Calculated properties

Compound	Symmetry	Case	Functional	Remark	Result	experiment
CaMn₂O₄ marokite	-	-	revTPSS	-	Mn spin moment 3.07 μ_B	ordered moment = 3.6 μB (orthorhombic, for Mn, 4.2 K)
NaAsSe₂	Pbca	-	BLYP	-	formation energy -0.6 eV atom⁻¹	-
corundum-type Mg4Ta2O9	P-3c1	-	GGA-PBEsol	-	electronic part of the relative permittivity (εel) 3.86	-
orthorhombic dicalcium germanide	-	-	GGA-PBE	-	formation energy -0.6 eV atom⁻¹	-
sulvanite Cu₃VS₄	-	-	rVV10	-	calculated band gap 1.0 eV	band gap = 1.55 eV (powder, optical spectroscopy)
niobium pentabromide (NbBr₅)	P1̄	based on the r²SCAN-rVV10 crystal structure	an optimally tuned hybrid with spin-orbit coupling	-	calculated Eg (direct) 3.11 eV	-
rhenium trichloride (ReCl₃)	R3̄m	-	r2SCAN+rVV10	-	a-axis length 10.215 Å; c-axis lattice parameter 20.300 Å	a = 10.33, c = 20.36 Å (diffraction)
yttrium orthovanadate (YVO₄)	I4₁/amd	-	LDA	-	static dielectric constant ε0 11	static permittivity = 11.03 (polycrystal, microwave TE01δ resonator)
sursassite (Mn₂Al₃Si₃O₁₁(OH)₃)	-	-	LAK	in its own antiferromagnetic order	magnetic moment 0.0 μB/atom	-
CeRhIn₅	P4/mmm	-	GGA-PBEsol	-	magnetic moment 0.1 μB/atom	-
Ba2B10O17	P-1	-	B3LYP	it relaxed far from the starting structure	formation energy -2.8 eV atom⁻¹	-
cesium antimony bromide (Cs₃Sb₂Br₉)	P3̄m1	based on the r²SCAN-rVV10 crystal structure	HSE06 with spin-orbit coupling	-	calculated band gap 2.2 eV	optical gap = 2.3 eV (trigonal)
rock-salt EuS	Fm-3m	-	revPBE	the same as its TO mode, since it is a metal in this method	longitudinal-optical (LO) phonon frequency at the Brillouin zone center 180 cm^-1	zone-centre LO phonon = 266.5 cm⁻¹ (cubic, IR measurement)
Li₂MoO₃(TeO₃)	P2₁/c	-	r2SCAN+rVV10	-	volume 12 Å³/atom	volume = 12.17 Å³/atom (293 K, diffraction)
Laves phase CsBi2	Fd-3m	-	PBE+D3	-	formation energy -0.3 eV atom⁻¹	-
SrMgSnSe4	Fdd2	-	HSE06+D3	-	calculated band gap 2.9 eV	SrMgSnSe4 (orthorhombic): band gap = 1.8 eV